hexagonal MoBe4N4 (space group #194) was studied in r2SCAN, where its volume equals 7.8 Å³ per atom.

Within r2SCAN, hexagonal PtThGe (space group #194) is found to have a volume of 21.8 Å³ per atom.

Measurements on VCrO4 (Cmcm) find a volume of 11.38 Å³/atom (diffraction). Within r²SCAN+U, VCrO4-III is found to have a volume of 11.5 Å³ per atom.

monoclinic Lu2YbTe4 (space group #10) was studied in r²SCAN+rVV10, where its volume equals 32.1 Å³ per atom.

rhombohedral Sn2Ba3O4Te3 (space group #160) was studied in r²SCAN+rVV10, where its volume equals 27.5 Å³ per atom.

Measurements on ZnBa2Sb2 (Ibam) find a volume of 35.37 Å³/atom (200 K, diffraction). Within PBE, orthorhombic ZnBa2Sb2 (space group #72) is found to have a volume of 36.5 Å³ per atom.

Within r²SCAN+U, monoclinic V4Cr3Li3O10 (space group #12) is found to have a volume of 9.3 Å³ per atom.

SrIF (space group P4/nmm) was studied in HSE06+D3, where its volume equals 25.1 Å³ per atom.

cubic CdRuY4 (space group #216) was studied in r2SCAN, where its volume equals 26.3 Å³ per atom.

Experiment gives MnO2 (P42/mnm) a volume of 9.21 Å³/atom (diffraction). orthorhombic MnO2 (space group #60) was studied in r2SCAN, where its volume equals 9.0 Å³ per atom.

Within r2SCAN, CsRbF2 (space group Fd-3m) is found to have a volume of 24.7 Å³ per atom.

When Mn2CuO4 (Fd-3m) is measured, the volume is 10.25 Å³/atom (diffraction). Within r2SCAN, tetragonal spinel Mn2CuO4 is found to have a volume of 10.2 Å³ per atom.